Calculated properties

1. ThPTe (space group P4/nmm): r2SCAN V/N 26.6 Å3/atom
2. Zn2HfGeO6 (space group R3): PBE V/N 10.8 Å3/atom
3. Sn2S3Se (space group Cm): PBE+D3(BJ) V/N 23.4 Å3/atom
4. wurtzite aluminium phosphide (space group P6_3mc): SevenNet-l3i5 (machine-learned potential) V/N 20.9 Å3/atom
5. MgCd3Se2Te2 (space group P3m1): PBE V/N 32.2 Å3/atom
6. FeIrCo12 (space group R-3): SevenNet-l3i5 (machine-learned potential) V/N 11.2 Å3/atom
7. 3R-tantalum(IV) sulfide: r²SCAN+D3(BJ) V/N 19.4 Å3/atom; vs expt.: TaS2 (Fmm2): volume = 35.06 Å³/atom (diffraction)
8. NaScAg2AsP (space group P321): PET-MAD-S 1.6 (machine-learned potential) V/N 19.0 Å3/atom
9. SnSiGe2 (space group P-4m2): PBEsol V/N 25.5 Å3/atom
10. ZrLi (space group P4/nmm): PBEsol V/N 20.9 Å3/atom
11. In4PN3 (space group P-43m): PBEsol V/N 17.7 Å3/atom
12. 1T-HfSe2 (space group P-3m1): PBE+D3(BJ) V/N 24.2 Å3/atom